Simulation summary

We ran LDA on an indium atom occupying a germanium lattice site (InGe) in Ti₅GeSb₂ (C2/c, no. 15) (1/4 substitution) (remark: doubtful: it includes the strain energy of another functional's geometry) and found that its substitutional energy is 1.66 eV.
We ran MACE-MPA-0 (machine-learned potential) on Ga₃AlP₃Sb (R3m, no. 160) and found that its B0 is 72 GPa.
When In₅Sn₂Bi₄ (P2/m, no. 10) is calculated with HSE06, the electronic density of states near the Fermi level (within about 0.4 eV) is 0.448 states/eV per atom.
We ran MACE-MPA-0+D3(BJ) (machine-learned potential) on a magnesium atom occupying a sodium lattice site (MgNa) in NaHF₂ (Pnnm, no. 58) (1/8 substitution) and found that its substitutional energy is -0.80 eV.
When the (010) surface of ScMoB2 (Amm2) (6.5 Å film) is calculated with HSE06, the electronic density of states near the Fermi level (within about 0.2 eV) is 0.499 states/eV per atom.
When a neutral ruthenium-site vacancy (VRu) (next to 6 Ru, 1 Sc and 7 Sn) in ScRu₃Sn₂ (P-3m1, no. 164) (supercell of 36 atoms) is calculated with r²SCAN, the average outward relaxation of the first-neighbor shell around the defect is -0.011 Å and the maximum host-atom displacement is 0.028 Å.
We ran r2SCAN+SOC on CaAg2In5 (Immm) and found that its electronic density of states near the Fermi level (within about 0.4 eV) is 0.296 states/eV per atom.
When a neutral magnesium-site vacancy (VMg) (next to 4 In and 4 Mg) in Ca₃Mg₃In₈ (C2/m, no. 12) (supercell of 28 atoms) is calculated with r²SCAN, the electronic density of states near the Fermi level (within about 0.4 eV) is 0.337 states/eV per atom.
We ran PBEsol on a phosphorus atom occupying an oxygen lattice site (PO) in Y₃O (R-3c, no. 167) (1/8 substitution) and found that its substitutional energy is 3.49 eV.
We ran PET-MAD-S 1.6+D3(BJ) (machine-learned potential) on MgTa₂Se₂S₂ (Pnnm, no. 58) and found that its polycrystalline shear modulus in the Voigt-Reuss-Hill approximation is 51.95 GPa, its VRH-averaged elastic modulus E is 128.2 GPa, its highest Γ-point phonon frequency of the simulation cell is 397.0 cm⁻¹, its alloy formation enthalpy from the Pnnm parent compounds MgTa₂S₄ and MgTa₂Se₄ is 21.42 meV/atom, its VRH Poisson's ratio is 0.234 and its isotropic aggregate VP is 4.453 km s⁻¹.
When ZrTiSe₂S₂ (P2/m, no. 10) is calculated with r2SCAN+D3(BJ), the alloy formation enthalpy from the P2/m parent compounds ZrTiSe₄ and ZrTiS₄ is -5.584 meV/atom.
When undoped CuBS2 (I-42d) is measured, the band gap is 3.61 eV (powder, UV-Vis diffuse reflectance). We ran PBEsol+D3(BJ) on a gold atom occupying a boron lattice site (AuB) in CuBS₂ (I-42d, no. 122) (1/8 substitution) and found that its calculated largest gap near EF is 1.684 eV and its calculated E_LUMO − E_HOMO is 0.000 eV.
As measured, PbSe (Fm-3m) has an electron affinity of 4.2 eV. When the PbSe (11-20) surface (P6₃/mmc, no. 194) (8.4 Å slab) is calculated with sX-LDA, the EA is 3.90 eV.
We ran r²SCAN on PdPt2Ni5 (Cmmm) (remark: doubtful: it includes the strain energy of another functional's geometry) and found that its alloy formation enthalpy from the Cmmm parent compounds Pt₃Ni₅ and Pd₃Ni₅ is -10.40 meV/atom.
When a neutral Mn-on-Cu antisite (next to 8 Al and 6 Cu) in MnCu3Al4 (P4/mmm) (32-atom cell) is calculated with r²SCAN, the electronic density of states near the Fermi level (within about 0.4 eV) is 0.296 states/eV per atom, the spin polarization P close to the Fermi level is -24.49 %, the net spin magnetization integrated over the cell is 13.5 Bohr magnetons and the highest spin moment of any atom is 3.163 Bohr magnetons.
When the TaCo₆Si₆ (10-11) surface (P6/mmm, no. 191) (7.3 Å slab) is calculated with HSE06, the electron work function is 5.11 eV.